Within r2SCAN, Pb2OF2 (P42/nmc) is found to have a formation energy of -2.14 eV atom⁻¹.
C3H5Cl5NNb (Pna21, orthorhombic) was studied in HSE06+D3(BJ), where its formation energy equals -0.64 eV atom⁻¹.
Sc2OS2 (P4/nmm, tetragonal) was studied in rVV10, where its formation energy equals -2.54 eV atom⁻¹.
Within HSE06, Zr3Ni2Si3Ge (Cm, monoclinic) is found to have a formation energy of -0.89 eV atom⁻¹.
W3Ti2Si2C7 (R3m, rhombohedral) was studied in PBEsol, where its formation energy equals 0.19 eV atom⁻¹.
SrPdSb (P63/mmc) was studied in RPA@r²SCAN, where its formation energy equals -0.96 eV atom⁻¹.
TaW6Cu (P4/mmm, tetragonal) was studied in SevenNet-0 (machine-learned potential), where its formation energy equals 0.05 eV atom⁻¹.
Ni3AuSe (Pm-3m, cubic) was studied in PBEsol, where its formation energy equals 0.40 eV atom⁻¹.
Ag2BiAsSe4 (Imma, orthorhombic) was studied in LDA (remark: doubtful: it includes the strain energy of another functional's geometry), where its formation energy equals -0.09 eV atom⁻¹.
alpha-BaZrP2O8 was studied in PBEsol, where its formation energy equals -2.95 eV atom⁻¹.
Within SevenNet-l3i5+D3(BJ) (machine-learned potential), BiSeI (P21/m, monoclinic) is found to have a formation energy of -0.58 eV atom⁻¹. In the lab, BiSeI (Pnma) shows a formation enthalpy of -103 kJ/mol (at 298 K, by electromotive force measurements).
Within r2SCAN, Mg2ZrCu (Cmcm, orthorhombic) is found to have a formation energy of -0.01 eV atom⁻¹.
Within r2SCAN, CuAgNiSn2 (P3m1) is found to have a formation energy of 0.00 eV atom⁻¹.
ordered GeS0.6Se1.2Te0.2 (P3m1, trigonal) was studied in HSE06 (remark: doubtful: it includes the strain energy of another functional's geometry), where its formation energy equals -0.08 eV atom⁻¹.
ordered PbZnSe1.75Te0.25 (P3m1, trigonal) was studied in r2SCAN, where its formation energy equals -0.58 eV atom⁻¹.
Within r2SCAN, BaCaAg4Ge2S8 (P222) is found to have a formation energy of -0.88 eV atom⁻¹.
Within vdW-DF-cx, V2AlC (R3m, rhombohedral) (remark: doubtful: it includes the strain energy of another functional's geometry) is found to have a formation energy of -0.58 eV atom⁻¹. Experimentally, V2AlC (P63/mmc) has a formation enthalpy of -0.488 eV per atom (give or take 0.037, at 298 K, from a reaction's equilibrium temperature).
Ba2HfBiO6 (C2/m, monoclinic) was studied in SevenNet-l3i5 (machine-learned potential), where its formation energy equals -2.55 eV atom⁻¹.
L12 Cu3Au (Pm-3m) was studied in LDA, where its formation energy equals -0.02 eV atom⁻¹. Experiment gives Cu3Au (Pm-3m) a formation enthalpy of -26.8 kJ/mol (L12).
Au9Li2Cu (Cmmm) was studied in HSE06 (remark: doubtful: it includes the strain energy of another functional's geometry), where its formation energy equals -0.19 eV atom⁻¹.
Within rev-vdW-DF2, Cu2SnTe3 (P21/m, monoclinic) is found to have a formation energy of -0.05 eV atom⁻¹. Measurements on Cu2SnTe3 (phase not stated) find a formation enthalpy of -118.7 kJ/mol (298 K, EMF).
Within PBEsol, In5AlP5As (P3m1, trigonal) is found to have a formation energy of -0.24 eV atom⁻¹.
Within PBEsol, MgHfZnCd (I4/mmm) is found to have a formation energy of -0.11 eV atom⁻¹.
Within TPSS, ordered Sr0.5Ca0.5AuPb (P-3m1, trigonal) (remark: doubtful: it includes the strain energy of another functional's geometry) is found to have a formation energy of -0.53 eV atom⁻¹.